{"formula": "orthorhombic Sr2Si5N8", "sg": "Pmn21", "case": "r2SCAN-optimized structure", "xc": "G0W0 and the Bethe-Salpeter equation, for the lowest exciton, which may be dark or indirect", "calculated opt. band gap [eV]": 4.61, "experimental value": "band gap 4.68 eV (orthorhombic, powder, diffuse reflection spectroscopy)"}